First-principles data

RbAlIn2I6 [R3] / GGA-PBEsol / length of lattice vector a: 8.334 Å / unit-cell edge length c: 21.24 Å / volumetric mass density: 4.303 g/cm3 / mean NN distance: 2.961 Å
Mg6Ga2N [Fm-3m] / r²SCAN / length of lattice vector a: 8.561 Å / volumetric mass density: 3.169 g/cm3 / mean NN distance: 2.313 Å
Ba3Sr3P3ICl2 [Cm] / HSE / length of lattice vector a: 7.924 Å / length of lattice vector b: 13.72 Å / unit-cell edge length c: 8.096 Å / volumetric mass density: 3.852 g/cm3 / mean NN distance: 3.114 Å / β (conventional cell): 109.0 °
ordered K0.5Li0.5CuBr2 [I222] / r²SCAN / length of lattice vector a: 6.786 Å / length of lattice vector b: 7.833 Å / volumetric mass density: 3.673 g/cm3 / mean NN distance: 2.457 Å
CaZrP [P4/nmm] / r²SCAN / length of lattice vector a: 4.135 Å / unit-cell edge length c: 7.751 Å / volumetric mass density: 4.067 g/cm3 / mean NN distance: 2.900 Å
ZnTiO3 [P-1], +1% biaxial strain in the (001) plane / r²SCAN / length of lattice vector a: 5.514 Å / length of lattice vector b: 5.548 Å / unit-cell edge length c: 5.706 Å / volumetric mass density: 3.762 g/cm3 / mean NN distance: 1.847 Å / min. O–1NN distance: 1.760 Å [measured: unstrained ZnTiO3 (R-3): density = 5.16 g/cm³]
Ta2PtPd [Cmmm], +0.5% biaxial strain parallel to (001) / r²SCAN / length of lattice vector a: 5.642 Å / length of lattice vector b: 8.236 Å / unit-cell edge length c: 2.789 Å / volumetric mass density: 17.00 g/cm3 / mean NN distance: 2.789 Å / min. Pt–1NN distance: 2.789 Å
YScP [I4/mmm] / r²SCAN / length of lattice vector a: 4.079 Å / unit-cell edge length c: 15.12 Å / volumetric mass density: 4.352 g/cm3 / mean NN distance: 2.844 Å / average distance from Sc to its 8 nearest neighbors: 2.839 Å
Zn4O3S [I-42m], at 12 GPa / r²SCAN / length of lattice vector a: 4.680 Å / unit-cell edge length c: 9.042 Å / volumetric mass density: 5.728 g/cm3 / mean NN distance: 1.970 Å / min. S–1NN distance: 2.217 Å / longest S–neighbour distance in the first coordination sphere: 2.217 Å
SrAl2O4 (strontium aluminate) [C2] / r²SCAN / length of lattice vector a: 8.975 Å / length of lattice vector b: 5.068 Å / unit-cell edge length c: 8.501 Å / volumetric mass density: 3.539 g/cm3 / mean NN distance: 1.858 Å / β (conventional cell): 93.65 °
FeB-type TiSi [Pnma] / r²SCAN / length of lattice vector a: 6.504 Å / length of lattice vector b: 3.635 Å / unit-cell edge length c: 4.987 Å / volumetric mass density: 4.279 g/cm3 / mean NN distance: 2.476 Å / min. Si–1NN distance: 2.390 Å [measured: a = 6.55, b = 3.64, c = 4.99 Å (published cell of synthetic TiSi, on the paper's own axes), density = 4.21 g/cm³ (X-ray)]
KZrF5 [Immm], -0.5% biaxial strain parallel to (001) / r²SCAN / length of lattice vector a: 4.167 Å / length of lattice vector b: 7.380 Å / unit-cell edge length c: 9.121 Å / volumetric mass density: 2.668 g/cm3 / mean NN distance: 2.083 Å / min. Zr–1NN distance: 1.972 Å